Computed values

ordered Mg₀.₅Zn₀.₅O (P3m1), V_Zn⁰, supercell of 36 atoms by AM05 → calculated widest band gap in the vicinity of the Fermi level 2.129 eV, calculated HOMO-LUMO energy gap ΔEHL 0.000 eV [experiment: Mg0.5Zn0.5O (alloy): band gap = 4.5 eV (film)]
InGa4P5 (Imm2) by HSE06@PBE → calculated widest band gap in the vicinity of the Fermi level 2.016 eV, calculated HOMO-LUMO energy gap ΔEHL 2.016 eV
ordered Sn₀.₂Si₀.₃Ge₀.₅ (Cm), Bi_Si (site 1 of 2), sublattice concentration 1/9 by mBJ → calculated widest band gap in the vicinity of the Fermi level 0.549 eV, calculated HOMO-LUMO energy gap ΔEHL 0.000 eV
AgBiMo2O8 (I-4) by LDA → calculated widest band gap in the vicinity of the Fermi level 1.885 eV, calculated HOMO-LUMO energy gap ΔEHL 1.885 eV
ordered Sc₀.₅Al₀.₅N (P3m1), Cuᵢ⁰, supercell of 36 atoms by LDA → calculated widest band gap in the vicinity of the Fermi level 2.325 eV, calculated HOMO-LUMO energy gap ΔEHL 0.000 eV
In3GaP4 (P1), neutral In vacancy (site 2 of 3), 32-atom cell by PBE+D3(BJ) (remark: doubtful: the moment doesn't fit the electron count, so bands are partly filled on this k-mesh) → calculated widest band gap in the vicinity of the Fermi level 0.646 eV, calculated HOMO-LUMO energy gap ΔEHL 0.000 eV [experiment: In0.75Ga0.25P (P63mc): band gap = 1.6 eV (nanostructure, 10 K, photoluminescence assigned to band-to-band emission)]
Cd₅HgS₆ (P3m1) by HSE06@PBE → calculated widest band gap in the vicinity of the Fermi level 1.554 eV, calculated HOMO-LUMO energy gap ΔEHL 1.554 eV
ordered Ga₀.₂₅Al₀.₇₅N (Pm), Sc_Al (site 2 of 6), sublattice concentration 1/12 by PBEsol → calculated widest band gap in the vicinity of the Fermi level 3.399 eV, calculated HOMO-LUMO energy gap ΔEHL 3.399 eV [experiment: Ga0.25Al0.75N (alloy, wurtzite, P63mc): band gap = 5.25 eV (film, 300 K, deep-UV photoluminescence)]